Na5AgGe2S7 (C2/c): theory against experiment

Volume. Calculations give 22.45 Å³/atom with r2SCAN. Measurements give 22.52 Å³/atom (296 K, diffraction).